Calculations on MoWTaP₃ in Amm2 (uniaxial [100] strain of -1.2%) with GGA-PBEsol yield an a of 3.175 Å, a lattice parameter b of 3.252 Å, a unit-cell edge length c of 16.93 Å, a density ρ of 10.52 g/cm3, a mean nearest-neighbour distance of 2.453 Å and a distance from tungsten to the closest atom in its first coordination shell of 2.446 Å.

Calculations on a two-dimensional structure of BiSbS₃ with GGA-PBE yield an a of 3.881 Å, a lattice parameter b of 14.69 Å, a mean nearest-neighbour distance of 2.549 Å and a vertical height h between the lowest and highest atoms of 6.598 Å.

With r²SCAN, we obtain for spinel Y₂CdSe₄ in Fd-3m an a of 11.73 Å, a density ρ of 4.983 g/cm3, a mean nearest-neighbour distance of 2.726 Å, a distance from selenium to the closest atom in its first coordination shell of 2.673 Å and a d_max from Se to its first coordination shell of 2.859 Å. In the lab, it shows a = 11.65 Å (spinel).

Calculations on IrPt2NiSi4 in Pm (-4.5% biaxial strain in the (001) plane) with GGA-PBEsol yield an a of 5.139 Å, a lattice parameter b of 3.348 Å, a unit-cell edge length c of 6.200 Å, a density ρ of 11.73 g/cm3, a mean nearest-neighbour distance of 2.354 Å and a distance from nickel to the closest atom in its first coordination shell of 2.335 Å.

With GGA-PBE, we obtain for CdPd₅As in P4/mmm (uniaxial [001] strain of -1.5%) an a of 4.072 Å, a unit-cell edge length c of 6.981 Å, a density ρ of 10.32 g/cm3, a mean nearest-neighbour distance of 2.613 Å, a distance from palladium to the closest atom in its first coordination shell of 2.510 Å and a d_max from Pd to its first coordination shell of 2.879 Å. When unstrained CdPd5As (P4/mmm) is measured, a = 3.976, c = 6.987 Å (powder XRD).

With GGA-PBE, we obtain for Ta (tantalum) in Im-3m (at 2 gigapascals) an a of 3.310 Å, a density ρ of 16.57 g/cm3, a mean nearest-neighbour distance of 2.867 Å and a Ta-site bond length averaged over the 8 nearest neighbours of 2.867 Å. In the lab, Ta (Im-3m) at ambient pressure shows a density of 16.6 g/cm³ (bulk). In the lab, Ta (bcc, Im-3m) at ambient pressure shows a = 3.3 Å (bulk).

With PBE+D3(BJ), we obtain for MoTaS₂Se₂ in P-6m2 an a of 3.286 Å, a unit-cell edge length c of 12.37 Å, a density ρ of 7.167 g/cm3 and a mean nearest-neighbour distance of 2.500 Å.

Calculations on WZrC₂ in P-6m2 with GGA-PBEsol yield an a of 3.038 Å, a unit-cell edge length c of 5.783 Å, a density ρ of 10.74 g/cm3, a mean nearest-neighbour distance of 2.233 Å, a distance from zirconium to the closest atom in its first coordination shell of 2.360 Å and a d_max from Zr to its first coordination shell of 2.360 Å.

Calculations on GaN (gallium nitride) (-1.5% equibiaxial strain in (0001)) with GGA-PBEsol yield an a of 3.134 Å, a unit-cell edge length c of 5.221 Å, a density ρ of 6.263 g/cm3, a mean nearest-neighbour distance of 1.927 Å, a distance from gallium to the closest atom in its first coordination shell of 1.927 Å and a d_max from Ga to its first coordination shell of 1.946 Å. In the lab, unstrained GaN (wurtzite, P63mc) shows a = 3.189, c = 5.186 Å (298 K) and a density of 6.095 g/cm³ (300 K).

With GGA-PBE, we obtain for TiKOTe in Pmm2 (-1% equibiaxial strain in (010)) an a of 3.576 Å, a lattice parameter b of 4.867 Å, a unit-cell edge length c of 6.264 Å, a density ρ of 3.511 g/cm3, a mean nearest-neighbour distance of 2.343 Å and a distance from titanium to the closest atom in its first coordination shell of 1.925 Å.

With GGA-PBE, we obtain for Mn₂TiP in I4₁/amd an a of 3.561 Å and a unit-cell edge length c of 31.12 Å.

With GGA-PBEsol, we obtain for AlGa₂N₃ in P3m1 an a of 3.152 Å, a unit-cell edge length c of 7.719 Å, a density ρ of 5.212 g/cm3, a mean nearest-neighbour distance of 1.918 Å, a distance from gallium to the closest atom in its first coordination shell of 1.937 Å and a d_max from Ga to its first coordination shell of 1.958 Å.

With GGA-PBEsol, we obtain for AlGaIn₂Sc₄N₈ in Cm (uniaxial [010] strain of +3%) an a of 20.30 Å, a lattice parameter b of 3.248 Å, a unit-cell edge length c of 5.433 Å, a density ρ of 5.746 g/cm3, a mean nearest-neighbour distance of 2.147 Å and a distance from nitrogen to the closest atom in its first coordination shell of 2.060 Å.

Calculations on LiNa₂S₃ in Amm2 (-1% equibiaxial strain in (001)) with GGA-PBEsol yield an a of 5.105 Å, a lattice parameter b of 12.61 Å, a unit-cell edge length c of 7.384 Å, a density ρ of 2.084 g/cm3, a mean nearest-neighbour distance of 2.440 Å and a distance from sulfur to the closest atom in its first coordination shell of 2.134 Å.

With r²SCAN, we obtain for SnSi₄Ge₅ in Imm2 an a of 3.995 Å, a lattice parameter b of 19.99 Å, a unit-cell edge length c of 5.655 Å, a density ρ of 4.369 g/cm3, a mean nearest-neighbour distance of 2.417 Å and a distance from silicon to the closest atom in its first coordination shell of 2.395 Å.

With GGA-PBE, we obtain for SnGa₂Cd₃O₈ in Cm (+1% equibiaxial strain in (100)) an a of 18.21 Å, a lattice parameter b of 3.434 Å, a unit-cell edge length c of 6.105 Å, a density ρ of 6.344 g/cm3, a mean nearest-neighbour distance of 2.053 Å and a distance from cadmium to the closest atom in its first coordination shell of 2.169 Å.

Calculations on Fe₃Li₂TeO₈ in P6₃mc (+3% equibiaxial strain in (0001)) with GGA-PBE yield an a of 6.134 Å, a unit-cell edge length c of 9.688 Å, a density ρ of 4.597 g/cm3, a mean nearest-neighbour distance of 1.978 Å, a distance from oxygen to the closest atom in its first coordination shell of 1.849 Å and a d_max from O to its first coordination shell of 2.163 Å.

Calculations on MnFeNi6 in P4/mmm (-1.6% biaxial strain in the (001) plane) with DFT-LDA yield an a of 3.398 Å, a unit-cell edge length c of 14.08 Å, a density ρ of 9.458 g/cm3, a mean nearest-neighbour distance of 2.403 Å, a distance from iron to the closest atom in its first coordination shell of 2.403 Å and a d_max from Fe to its first coordination shell of 2.446 Å.

Calculations on Cr₂NbHf₂N₅ in R3m (-2% equibiaxial strain in (0001)) with DFT-LDA yield an a of 3.005 Å, a unit-cell edge length c of 36.70 Å, a density ρ of 10.83 g/cm3, a mean nearest-neighbour distance of 2.099 Å, a distance from hafnium to the closest atom in its first coordination shell of 2.169 Å and a d_max from Hf to its first coordination shell of 2.205 Å.

With GGA-PBE, we obtain for ZnCdO₂ in P3m1 (+0.5% equibiaxial strain in (0001)) an a of 3.460 Å, a unit-cell edge length c of 5.676 Å, a density ρ of 5.920 g/cm3, a mean nearest-neighbour distance of 2.053 Å, a distance from oxygen to the closest atom in its first coordination shell of 1.971 Å and a d_max from O to its first coordination shell of 2.237 Å.

Calculations on D019 SnV₃ with r²SCAN yield an a of 5.619 Å, a unit-cell edge length c of 4.506 Å, a density ρ of 7.319 g/cm3, a mean nearest-neighbour distance of 2.599 Å, a distance from tin to the closest atom in its first coordination shell of 2.814 Å and a d_max from Sn to its first coordination shell of 2.874 Å. In experiments on SnV3 (P63/mmc), a = 5.694, c = 4.555 Å (diffraction).

Calculations on orthorhombic dicobalt phosphide (uniaxial [001] strain of -2.25%) with GGA-PBEsol yield an a of 5.476 Å, a lattice parameter b of 3.490 Å, a unit-cell edge length c of 6.385 Å, a density ρ of 8.102 g/cm3, a mean nearest-neighbour distance of 2.136 Å and a distance from phosphorus to the closest atom in its first coordination shell of 2.101 Å. As measured, Co2P (oP12, Pnma) has a = 5.67 Å (on the paper's own axes). As measured, unstrained Co2P (Pnma) has a density of 7.55 g/cm³ (theoretical density).

Calculations on Zr4TiC2N3 in I4/mmm with r²SCAN yield an a of 3.250 Å, a unit-cell edge length c of 22.77 Å, a density ρ of 6.609 g/cm3 and a mean nearest-neighbour distance of 2.230 Å.

Calculations on NbHfNO₃ in P2₁ (-1% equibiaxial strain in (001)) with r²SCAN yield an a of 4.995 Å, a lattice parameter b of 5.028 Å, a unit-cell edge length c of 5.317 Å, a density ρ of 8.388 g/cm3, a mean nearest-neighbour distance of 2.001 Å and a distance from niobium to the closest atom in its first coordination shell of 1.929 Å.

Calculations on CuAlTe₂ (copper aluminum ditelluride) in P3m1 (at 2 gigapascals) with GGA-PBEsol yield an a of 4.187 Å, a unit-cell edge length c of 6.892 Å, a density ρ of 5.486 g/cm3, a mean nearest-neighbour distance of 2.521 Å, a distance from tellurium to the closest atom in its first coordination shell of 2.490 Å and a d_max from Te to its first coordination shell of 2.694 Å. When CuAlTe2 (chalcopyrite, I-42d) at ambient pressure is measured, the density is 5.5 g/cm³.

With r²SCAN, we obtain for HgZnS2 in P63mc (+1.5% uniaxial strain along [1-100]) an a of 4.013 Å, a unit-cell edge length c of 26.41 Å, a density ρ of 6.019 g/cm3, a mean nearest-neighbour distance of 2.390 Å, a distance from sulfur to the closest atom in its first coordination shell of 2.314 Å and a d_max from S to its first coordination shell of 2.545 Å.

With r²SCAN, we obtain for CrNbW₂N₄ in P3m1 (-1% equibiaxial strain in (0001)) an a of 2.812 Å, a unit-cell edge length c of 22.57 Å, a density ρ of 12.22 g/cm3, a mean nearest-neighbour distance of 2.120 Å, a distance from tungsten to the closest atom in its first coordination shell of 2.106 Å and a d_max from W to its first coordination shell of 2.256 Å.

With GGA-PBEsol, we obtain for BaNa₂NBr in P4/mmm an a of 4.785 Å, a unit-cell edge length c of 5.388 Å, a density ρ of 3.732 g/cm3, a mean nearest-neighbour distance of 2.651 Å, a distance from barium to the closest atom in its first coordination shell of 2.694 Å and a d_max from Ba to its first coordination shell of 2.694 Å.

Calculations on Ba3WS6 in Fm-3m (at 4.5 GPa) with r²SCAN yield an a of 10.26 Å, a density ρ of 4.845 g/cm3, a mean nearest-neighbour distance of 2.640 Å, a distance from barium to the closest atom in its first coordination shell of 2.798 Å, a d_max from Ba to its first coordination shell of 3.636 Å and a volume change of -6.988 %.

Calculations on Fe₂Sr₃O₅ in Immm (-1% equibiaxial strain in (001)) with GGA-PBEsol yield an a of 3.511 Å, a lattice parameter b of 3.747 Å, a unit-cell edge length c of 20.13 Å, a density ρ of 5.698 g/cm3, a mean nearest-neighbour distance of 2.085 Å and a distance from iron to the closest atom in its first coordination shell of 1.874 Å. Experiment gives Fe2Sr3O5 (Immm) a = 3.517, b = 3.954, c = 20.917 Å (synchrotron powder X-ray diffraction, on the paper's own axes).

With GGA-PBE, we obtain for Ag₂KAsO₄ in I-42m an a of 5.991 Å, a unit-cell edge length c of 7.210 Å, a density ρ of 5.054 g/cm3, a mean nearest-neighbour distance of 2.051 Å, a distance from oxygen to the closest atom in its first coordination shell of 1.738 Å and a d_max from O to its first coordination shell of 1.738 Å. Experiment gives it a = 5.903, c = 7.082 Å (293 K, diffraction).

With GGA-PBE, we obtain for GeSiN₂O in Cm (uniaxial [010] strain of -3%) an a of 5.741 Å, a lattice parameter b of 8.924 Å, a unit-cell edge length c of 5.065 Å, a density ρ of 3.705 g/cm3, a mean nearest-neighbour distance of 1.723 Å and a distance from germanium to the closest atom in its first coordination shell of 1.783 Å.